First-principles data

We ran r2SCAN on half-Heusler TiCoAs (at p = 8 GPa) (remark: without LO-TO splitting) and found that its top zone-centre optical mode is 314 1/cm.
We ran PBEsol on MgCd2WO6 [R3] (at p = 10 GPa) (remark: without LO-TO splitting) and found that its top zone-centre optical mode is 849 1/cm.
We ran MACE-MPA-0 (machine-learned potential) on MgLa3Y2 [P4/mmm] (+0.75% uniaxial deformation along [110]) (remark: without LO-TO splitting) and found that its top zone-centre optical mode is 188 1/cm.
We ran PBEsol on MgZn7S7Se [P3m1] (remark: without LO-TO splitting) and found that its top zone-centre optical mode is 396 1/cm.
When AuCdGaTe3 [Cm] is calculated with r2SCAN (remark: without LO-TO splitting), the top zone-centre optical mode is 211 1/cm.
We ran PBEsol on YGa4N5 [I4/m] (remark: without LO-TO splitting) and found that its top zone-centre optical mode is 673 1/cm.
When SrScZn4 [Pmmm] is calculated with HSE06 (remark: without LO-TO splitting), the top zone-centre optical mode is 207 1/cm.
We ran PET-OMat-S (machine-learned potential) on Y10PN [P2/m] (+3% biaxial strain in the (001) plane) (remark: without LO-TO splitting) and found that its top zone-centre optical mode is 352 1/cm.
We ran AM05 on AlB2-type TiB2 [P6/mmm] (remark: without LO-TO splitting) and found that its top zone-centre optical mode is 909 1/cm.
When Zn2GeO4 [Imma] is calculated with rigid-ion Morse (force field) (remark: without LO-TO splitting), the top zone-centre optical mode is 866 1/cm. When Zn2GeO4 (R-3) is measured, the highest zone-centre phonon is 802 cm⁻¹ (micro-Raman).
We ran PBEsol on SiGe2S6 [Fdd2] (remark: without LO-TO splitting) and found that its top zone-centre optical mode is 537 1/cm.
When Rb3K3TeS2Se3 [R3] (+1.5% uniaxial deformation along [1-100]) is calculated with HSE06 (remark: without LO-TO splitting), the top zone-centre optical mode is 373 1/cm.
When Mo2RhAl [Pmmm] is calculated with PBEsol (remark: without LO-TO splitting), the top zone-centre optical mode is 348 1/cm.
We ran r2SCAN on NiCuSb2 [P-3m1] (-1% biaxial strain in the (11-20) plane) (remark: without LO-TO splitting) and found that its top zone-centre optical mode is 240 1/cm.
When ordered Sc0.75Ga0.25N [Pmmm] is calculated with r2SCAN (remark: without LO-TO splitting), the top zone-centre optical mode is 664 1/cm.
We ran r²SCAN+D3(BJ) on 1T-NbTe2 (+1.5% uniaxial deformation along [11-20]) (remark: without LO-TO splitting) and found that its top zone-centre optical mode is 262 1/cm. When unstrained NbTe2 (monoclinic distorted 1T, C2/m) is measured, the highest zone-centre phonon is 254.1 cm⁻¹ (Raman spectroscopy).
When Cs2Al2As2S [C2/m] (at 6 GPa) is calculated with r2SCAN (remark: without LO-TO splitting), the top zone-centre optical mode is 483 1/cm.
When Mn3Ga [Fm-3m] is calculated with MACE-MPA-0 (machine-learned potential) (remark: not the ground state; without LO-TO splitting), the top zone-centre optical mode is 224 1/cm.
We ran r2SCAN on CoCr2SnO6 [R3] (remark: without LO-TO splitting) and found that its top zone-centre optical mode is 649 1/cm.
We ran r2SCAN on BaCa4Cd [P4/mmm] (-1.5% (001) biaxial strain) (remark: without LO-TO splitting) and found that its top zone-centre optical mode is 164 1/cm.
When AgCu2AsSe4 [Pmn21] is calculated with r2SCAN (remark: without LO-TO splitting), the top zone-centre optical mode is 248 1/cm.
When Pb5SnS2Te4 [Pm] is calculated with r2SCAN (remark: without LO-TO splitting), the top zone-centre optical mode is 179 1/cm.
When ordered HfZn0.5Cd0.5 [P4/mmm] is calculated with PBEsol (remark: without LO-TO splitting), the top zone-centre optical mode is 184 1/cm.
When C2F4 [P21/c] is calculated with rVV10 (remark: without LO-TO splitting), the top zone-centre optical mode is 1828 1/cm.
When L12 TiAl3 (-0.5% (001) biaxial strain) is calculated with HSE03 (remark: without LO-TO splitting), the top zone-centre optical mode is 358 1/cm.
When In3Ga2B2Bi7 [R3m] is calculated with PET-OMAD-S (machine-learned potential) (remark: without LO-TO splitting), the top zone-centre optical mode is 449 1/cm.
When GaAl3N3P [Amm2] (at p = 3 GPa) is calculated with r2SCAN (remark: without LO-TO splitting), the top zone-centre optical mode is 623 1/cm.
When Zr2MoTiSi4 [Pm] is calculated with MACE-MPA-0 (machine-learned potential) (remark: without LO-TO splitting), the top zone-centre optical mode is 378 1/cm.
When InGa6P7 [R3m] (-2% (0001) biaxial strain) is calculated with HSE06 (remark: without LO-TO splitting), the top zone-centre optical mode is 406 1/cm.
We ran HSE06 on K2TlPO4 [I-42m] (remark: without LO-TO splitting) and found that its top zone-centre optical mode is 992 1/cm.
When WMoIrCo [Pmmm] (+2.4% (001) biaxial strain) is calculated with PBEsol (remark: without LO-TO splitting), the top zone-centre optical mode is 207 1/cm.
We ran r2SCAN on ordered Ta0.5Nb0.5Mo3 [P4/mmm] (-1% (100) biaxial strain) (remark: without LO-TO splitting) and found that its top zone-centre optical mode is 267 1/cm.